First-principles data

TM gives NaCO3 (space group R-3c) an energy of formation of -1.4 eV per atom.
DFT-r2SCAN gives monoclinic Al2O7Si2 (space group C2/m) a mean distance from Al to its 6 nearest neighbours of 1.948 Å.
r2SCAN+D4 gives rhombohedral Al2B6Ga (space group R-3m) a volume of 9 Å³ per atom.
Measurements on unstrained CuTe (Pmmn) find a volume of 21.37 Å³/atom (diffraction). HSE06+D3(BJ) predicts that vulcanite CuTe (space group Pmmn) (+1.5% (001) biaxial strain) has a volume of 21 Å³ per atom.
r2SCAN+rVV10 predicts that orthorhombic N3ScW (space group Ama2) (remark: doubtful: it includes the strain energy of another functional's geometry) has an energy of formation of -1.1 eV per atom.
DFT-PBEsol predicts that monoclinic As3Cd2P (space group C2) has a transverse speed of sound in a polycrystal of 1.990 km/s and an elastic Debye temperature of 229.7 K.
DFT-r2SCAN gives rhombohedral Hg5SSeTe3 (space group R3m) (+2% uniaxial deformation along [0001]) a volume of 33 Å³ per atom.
PET-MAD-S 1.6+D3(BJ) (machine-learned potential) gives hexagonal LiNa2Sb (space group P63/mmc) (remark: doubtful) a mean lattice thermal conductivity at 300 K of 3.083 W/(m K), a lattice thermal conductivity across the c axis at 300 K of 3.330 W/(m K), a lattice thermal conductivity along the c axis at 300 K of 2.589 W/(m K) and a mean lattice thermal conductivity at 300 K with a single isotope of each element of 3.107 W/(m K).
r2SCAN+SOC predicts that monoclinic BaS3Ti (space group C2/m) has an energy of formation of -2.0 eV per atom.
rev-vdW-DF2 gives trigonal KRhTe2 (space group P-3m1) a mean electron mass of 0.26 electron masses.
r2SCAN+SOC gives Ta5NbC4 (space group P4/m) a density of states within about 0.2 eV of the Fermi level of 0.389 states/eV per atom.
r2SCAN+rVV10 gives orthorhombic HgSeSnTe (space group Pmc21) (remark: without LO-TO splitting) a top optical phonon of 168 cm⁻¹.
DFT-r2SCAN predicts that tetragonal Al5CuHf (space group P4/mmm) has a computed band gap of 0.0 eV.
DFT-PBEsol gives orthorhombic CoIrRuTa (space group Pmmm) a Poisson's ratio (Hill average) of 0.276, a longitudinal speed of sound in a polycrystal of 5.686 km/s, a transverse speed of sound in a polycrystal of 3.163 km/s and an elastic Debye temperature of 439.5 K.
MACE-MPA-0 (machine-learned potential) predicts that rhombohedral CoNi3 (space group R-3m) has a bulk modulus of 214 GPa.
DFT-r2SCAN predicts that monoclinic MoO5Sr2 (space group C2) (at 6 gigapascals) has a volume of 16 Å³ per atom.